Simulation summary

## TaPtNiCu (I-4m2, No. 119), (100) slab, 7.5 Å thick layer
r2SCAN results
mean distance to the nearest neighbour: 2.585 Å
distance between the film's outermost nuclei: 5.879 Å
shortest distance between two atoms: 2.505 Å

## ordered Cs0.5K0.5AlTe2 (C2, No. 5)
PBEsol results
remark: doubtful: the cell and its end members may not have kept one structure
energy of mixing from CsAlTe2 and KAlTe2 in the C2/c structure: 10.79 meV/atom

## IrBiO4, (001)-oriented film, slab thickness of about 7 Å, indexed in the ordered cell, Bi atoms nearest the surface replaced with As
PBEsol results
ionization energy: 5.83 eV

## Ga6PSb5 (P3m1, No. 156), neutral vacant Sb site (site 2 of 5), pure-element reservoirs, 36-atom supercell
PBEsol results
defect formation energy: 2.43 eV

## TaNbFe2B2 (Amm2)
PBEsol results
density of states within about 0.4 eV of the Fermi level: 0.418 states/eV per atom
spin polarisation near the Fermi level: -9.48 %
largest spin moment on one atom: 2.135 μB

## W2MoN3 (P-6m2), neutral N interstitial, 24-atom cell
WC results
density of states within about 0.4 eV of the Fermi level: 0.402 states/eV per atom

## monoclinic aluminum niobate (C2/m, No. 12), (110) slab, 7.2 Å thick layer
r2SCAN results
ionization energy: 7.44 eV

## TiRu6Al5 (C2/m, No. 12)
LDA results
density of states within about 0.4 eV of the Fermi level: 0.755 states/eV per atom

## NaPdO6I (P312, No. 149), (11-20) slab, 5.1 Å thick layer
WC results
remark: doubtful: it includes the strain energy of another functional's geometry
surface energy: 1.34 J/m2

## β-HgS (F-43m), Ge substituting for Hg, 1 in 16
LDA results
calculated widest gap near the Fermi level: 0.337 eV
calculated gap between filled and empty levels: 0.337 eV
expt.: HgS (F-43m): optical gap 0.54 eV (film, absorption edge from transmission and reflection)

## Mg3La4Sc (P4/mmm, No. 123), (110) slab, 8.2 Å thick layer
r2SCAN results
calculated band gap: 0.00 eV

## CuSbTe (Pnma, No. 62), Mn on the Cu site, sublattice concentration 1/8
r2SCAN results
lattice constant a: 12.98 Å
lattice constant b: 4.403 Å
lattice constant c: 6.091 Å
mean distance from the doped site to its 4 nearest neighbours: 2.699 Å
change in volume per atom: 2.142 %